DFT results

magnesium manganese niobium oxide (Mg2MnNb2O8) (C2/c) | r²SCAN+U | atomic volume 11.4 A^3/atom
Ba2PrV3O11 (P21/c) | r²SCAN+U | atomic volume 15.6 A^3/atom
Pd3Cu13 (Amm2) | r²SCAN | atomic volume 12.2 A^3/atom
nickel bismuth sulfide (Ni3Bi2S2) (C2/m) | r²SCAN+rVV10 | atomic volume 18.0 A^3/atom; vs observed: volume 18.28 Å³/atom (diffraction)
Sc2GeI2 (R-3m) | r²SCAN+D4 | atomic volume 28.6 A^3/atom
mercury antimonide (Hg12Sb) (Im-3) | r²SCAN | atomic volume 26.1 A^3/atom
Ca3Mn2Si3O12 (I4_1/a) | r²SCAN+U | atomic volume 11.0 A^3/atom; vs observed: Ca3Mn2Si3O12 (Ia-3d): volume 10.99 Å³/atom (diffraction)
Sc2C (R-3m) | r²SCAN | atomic volume 17.7 A^3/atom